stannite Cu₂ZnSnSe₄, +0.8% uniaxial strain parallel to [100] / DFT-r2SCAN / c-axis length: 11.39 angstrom / mass density: 5.621 g/cc / mean nearest-neighbor separation: 2.440 angstrom / shortest Se–X distance (X in the first shell): 2.409 angstrom / maximum first-shell bond length around selenium: 2.587 angstrom / average transverse strain: -0.304 %; vs measured: unstrained Cu2ZnSnSe4 (stannite, I-42m): density 5.67 g/cm³ (298 K); unstrained Cu2ZnSnSe4 (I-42m): a = 5.696, c = 11.385 Å